Computed values

1. ZrSn2 (I41/amd): r2SCAN density of states within about 0.4 eV of the Fermi level 0.397 states/eV per atom
2. Pb$_{3}$ZrTiRuO$_{9}$ (Amm2, orthorhombic): MACE-MPA-0 (machine-learned potential) formation energy -2.03 eV per atom
3. Al$_{2}$Ti$_{2}$O$_{7}$ (C2/c, monoclinic): PET-OMAD-S (machine-learned potential) volume 11.8 Å³ per atom
4. MnTiF6 (P-1): r2SCAN volume 13.8 Å³ per atom
5. Zr$_{3}$NbCN$_{3}$ (P4/mmm, tetragonal): PBEsol volume 11.6 Å³ per atom
6. Mg3InN3 (P63/mmc): WC (remark: doubtful: it includes the strain energy of another functional's geometry) formation energy -0.39 eV per atom
7. AlB2-type TaB2 (P6/mmm), +3.6% uniaxial strain along [11-20]: WC volume 9.2 Å³ per atom [expt.: unstrained TaB2 (P6/mmm): volume 8.81 Å³/atom (diffraction)]
8. hexagonal ReNb3S8 (P-6m2, hexagonal): rev-vdW-DF2 volume 18.9 Å³ per atom
9. Mg$_{2}$HgZnTe$_{4}$ (R3m, rhombohedral): HLE17 mean electron effective mass 0.14 electron masses
10. cubic SrTiO3 (Pm-3m), +4.5% shear strain between [001] and [110]: LDA hole mass (harmonic mean over directions) 1.195 m_e, energy relative to the unstrained cell 8.624 meV/atom, shear stress 5.345 GPa
11. NdAlSi$_{2}$ (P$\bar{3}$m1, trigonal), +2.4% biaxial strain in the (0001) plane, other dimensions held: PBEsol density of states within about 0.2 eV of the Fermi level 1.632 states/eV per atom, spin polarisation near the Fermi level 79.70 %, largest spin moment on one atom 3.229 μB, energy relative to the unstrained cell 13.40 meV/atom, mean in-plane stress, positive in tension 4.199 GPa
12. Ag$_{4}$C$_{4}$N$_{4}$Te$_{3}$S (Pm, monoclinic), +4.5% biaxial strain in the (001) plane: PBEsol calculated band gap 1.56 eV